First-principles data

| compound | space group | system | theory | E_form [eV atom⁻¹] | experimental value |
|---|---|---|---|---|---|
| Rb2PbMo2O8 | R-3m | - | DFT-r2SCAN | -2.12 | - |
| Cs₂PdI₂Br₄ | P4/mmm | no spin | HSEsol | -1.05 | - |
| PON | Cc | - | DFT-r2SCAN | -1.28 | PON (alloy, I-42d): formation enthalpy = -371.7 kJ/mol (298 K, high-temperature solution calorimetry in sodium molybdate melt) |
| ZnS₂O₇ | P1̄ | - | DFT-r2SCAN | -1.44 | - |
| VCo₂Pt₂ | R3̄m | - | DFT-r2SCAN | -0.15 | - |
| C40 VSi₂ | P6₂22 | - | DFT-PBE | -0.48 | formation enthalpy = -122.2 kJ/mol (hexagonal, 298 K) |
| RbTc₂O₃F₃ | Fdd2 | - | r2SCAN+rVV10 | -2.13 | - |
| Na₃Mn₂O₅ | C2/m | - | r2SCAN+U | -1.96 | - |
| CoHBO₃ | P1̄ | - | DFT-r2SCAN | -1.68 | - |
| TaZn₄ | P4/mmm | no spin | DFT-r2SCAN | -0.07 | - |
| AuScF6 | P-1 | - | r2SCAN+rVV10 | -2.66 | - |
| Pb₅O₂F₆ | P1 | - | DFT-PBE | -1.94 | - |
| Sc₄N₂S₃ | Pnnm | - | DFT-HSE06 | -1.99 | - |
| Ni₂ScMoO₆ | P1 | - | r2SCAN+U | -2.13 | - |
| MnO2 | Pbca | - | r2SCAN+U | -1.79 | MnO2 (pyrolusite, β, P42/mnm): formation enthalpy = -520.03 kJ/mol |
| TlHgS₂ | I222 | - | optB88-vdW | -0.20 | - |
| ordered In₀.₅Ga₀.₂₅Al₀.₂₅N | I4̄ | - | r2SCANh | -0.60 | - |
| ScNiGe2 | Cmcm | - | DFT-r2SCAN | -0.57 | - |
| HfNiAl₄ | Cmcm | - | DFT-PBE | -0.41 | - |
| La₂AsO₂ | Fddd | - | DFT-r2SCAN | -2.94 | - |
| Ba₂InO₃Br | P6₃/mmc | - | DFT-r2SCAN | -2.42 | - |
| ScCrF₅ | C2/m | - | r2SCAN+U+rVV10 | -3.56 | - |
| Ba₂CoFeO₆ | P3̄m1 | - | r2SCAN+U | -2.08 | - |
| Na₂AgSb | F4̄3m | - | r2SCAN+rVV10 | -0.37 | - |
| GeAsTe | R3̄m | - | r2SCAN+rVV10 | -0.03 | - |
| open-framework Si (Si24) | - | - | r2SCAN+rVV10 | 0.12 | - |
| FeNiSi₂ | R3 | - | DFT-PBE | -0.53 | - |
| Ba2CaF6 | Fm-3m | - | DFT-HSE06 | -3.75 | - |
| NaVO₃ | Cmcm | - | DFT-r2SCAN | -2.49 | NaVO3 (C2/c): formation enthalpy = -2.3751 eV/atom (298 K) |
| α-BiBr | - | - | r2SCAN+D4 | -0.54 | - |
| MnBr3 | R3 | - | r2SCAN+rVV10 | -0.92 | - |
| beta-Ag₂HgI₄ | - | - | HSE06+D3 | -0.32 | - |